At the rev-vdW-DF2 level, monoclinic V4AgAuS8 (space group Cm) shows a density of states within about 0.4 eV of the Fermi level of 0.597 states/eV per atom.
According to DFT (PBEsol), monoclinic Sr4Mg4SnPb3 (space group Pm) (keeping the Sr4Mg4Ga3Sn lattice) has a density of states within about 0.4 eV of the Fermi level of 0.190 states/eV per atom.
At the DFT-LDA level, Fe3PtPdNi7 (space group Pmmm) (+5.4% shear strain between [010] and [001]) shows a density of states within about 0.4 eV of the Fermi level of 0.978 states/eV per atom, a spin polarisation near the Fermi level of -59.57 % and a largest spin moment on one atom of 2.974 μB.
According to DFT (PBEsol), monoclinic Au2GaTe3 (space group Cc) has a density of states within about 0.4 eV of the Fermi level of 0.374 states/eV per atom.
At the WC level, tetragonal Ni2Ir2GeSi (space group P4/mmm) shows a density of states within about 0.4 eV of the Fermi level of 0.665 states/eV per atom.
According to HSE06 hybrid DFT, PtNi8 (space group I4/mmm) (spins ferromagnetic) has a density of states within about 0.4 eV of the Fermi level of 0.373 states/eV per atom, a spin polarisation near the Fermi level of -44.45 % and a largest spin moment on one atom of 1.091 μB.
At the HSE06+D3(BJ) level, monoclinic WV2MoSe8 (space group Cm) ((100) plane strained biaxially by -2.4%) shows a density of states within about 0.4 eV of the Fermi level of 0.160 states/eV per atom.
At the DFT-LDA level, Nb5B6 (space group Cmmm) shows a density of states within about 0.4 eV of the Fermi level of 0.289 states/eV per atom.
According to r2SCAN meta-GGA, Ba6Sr5CaMg4 (space group C2/m) (+2% biaxial strain in the (010) plane) has a density of states within about 0.4 eV of the Fermi level of 1.207 states/eV per atom and a mean in-plane stress, positive in tension of 0.338 GPa.
At the AM05 level, hexagonal ScAuGa (space group P-6m2) shows a density of states within about 0.4 eV of the Fermi level of 0.519 states/eV per atom.
At the HSE12s level, hexagonal TaNbCo4 (space group P63mc) shows a density of states within about 0.4 eV of the Fermi level of 0.414 states/eV per atom, a spin polarisation near the Fermi level of 12.50 % and a largest spin moment on one atom of 2.324 μB.
According to rev-vdW-DF2, rhombohedral Si7C6Ge (space group R3m) (at a pressure of 1 GPa) (remark: doubtful: the cell's symmetry or starting geometry may have kept it from a lower structure) has a density of states within about 0.4 eV of the Fermi level of 0.131 states/eV per atom.
According to TM, orthorhombic antimony arsenide (space group Imm2) (remark: doubtful) has a density of states within about 0.4 eV of the Fermi level of 0.140 states/eV per atom.
At the r2SCAN meta-GGA level, hexagonal In2SbAs (space group P-6m2) (at a pressure of 3 GPa) shows a density of states within about 0.4 eV of the Fermi level of 0.393 states/eV per atom.
According to GAM, hexagonal HfNi6Ge6 (space group P6/mmm) ((0001) plane strained biaxially by +0.75%) has a density of states within about 0.4 eV of the Fermi level of 0.583 states/eV per atom, an energy relative to the unstrained cell of 1.419 meV/atom and a mean in-plane stress, positive in tension of 2.569 GPa.
At the DFT (PBEsol) level, orthorhombic CaRuCuSi2 (space group F222) (I-4m2 ordered phase) shows a density of states within about 0.4 eV of the Fermi level of 0.537 states/eV per atom.
At the v2-sregTM level, orthorhombic WTi3O8 (space group Immm) shows a density of states within about 0.4 eV of the Fermi level of 0.462 states/eV per atom, a spin polarisation near the Fermi level of 36.97 % and a largest spin moment on one atom of 0.762 μB.
According to HSE06 hybrid DFT, trigonal Sn9Si7 (space group P3m1) (at a pressure of 2 GPa) has a density of states within about 0.4 eV of the Fermi level of 0.107 states/eV per atom.
At the TM level, orthorhombic Ni7LiCu4 (space group Pmm2) shows a density of states within about 0.4 eV of the Fermi level of 0.995 states/eV per atom, a spin polarisation near the Fermi level of -43.08 % and a largest spin moment on one atom of 0.486 μB.
According to HSE06 hybrid DFT, orthorhombic Pt2PbSn (space group Fdd2) has a density of states within about 0.4 eV of the Fermi level of 0.348 states/eV per atom.
At the HSE06 hybrid DFT level, monoclinic SrSb2 (space group P21/m) shows a density of states within about 0.4 eV of the Fermi level of 0.153 states/eV per atom.
According to DFT-LDA, cubic Mg2Ru2O7 (space group Fd-3m) has a density of states within about 0.4 eV of the Fermi level of 0.667 states/eV per atom.
At the DFT (PBEsol) level, CoRu6Cu5 (space group Immm) shows a density of states within about 0.4 eV of the Fermi level of 1.254 states/eV per atom.
According to HSE06 hybrid DFT, orthorhombic Zn5Ir6Al (space group Immm) (+2% strain applied along the [100] axis) has a density of states within about 0.4 eV of the Fermi level of 0.373 states/eV per atom, an energy relative to the unstrained cell of 5.015 meV/atom and a uniaxial stress, positive in tension of 5.952 GPa.
According to SCAN, trigonal V6TeSe (space group P3) has a density of states within about 0.4 eV of the Fermi level of 0.600 states/eV per atom.
According to DFT (PBEsol), trigonal WMoCo8Al2 (space group P3m1) has a density of states within about 0.4 eV of the Fermi level of 1.365 states/eV per atom, a spin polarisation near the Fermi level of -4.67 %, a shear modulus (Hill average) of 98.84 GPa, a Young's modulus (Hill average) of 262.2 GPa, an elastic constant C11 of 426.5 GPa and an elastic constant C12 of 170.1 GPa.
According to HSE06 hybrid DFT, tetragonal Fe6Cu3PdNi2 (space group P4/mmm) ((001) plane strained biaxially by -2.25%, remaining dimensions unchanged) has a density of states within about 0.4 eV of the Fermi level of 0.393 states/eV per atom, a spin polarisation near the Fermi level of -46.00 % and a largest spin moment on one atom of 3.179 μB.
According to OFR2, trigonal Ge3Pb4C5 (space group P3m1) has a density of states within about 0.4 eV of the Fermi level of 0.312 states/eV per atom.
At the OFR2 level, TaNb3As4Se4 (space group C2) shows a density of states within about 0.4 eV of the Fermi level of 0.592 states/eV per atom.
According to LDA (VWN), monoclinic Y6AsP4Bi (space group C2/m) has a density of states within about 0.4 eV of the Fermi level of 0.159 states/eV per atom.
At the vdW-DF3-opt2 level, Nb10Mo (space group C2/m) shows a density of states within about 0.4 eV of the Fermi level of 1.306 states/eV per atom.
At the r2SCAN meta-GGA level, tetragonal UCu2Si2 (space group I4/mmm) shows a density of states within about 0.4 eV of the Fermi level of 0.566 states/eV per atom and a largest spin moment on one atom of 2.340 μB. Experimentally, UCu2Si2 (I4/mmm) has an ordered moment of 2 μB (for U, neutron powder diffraction).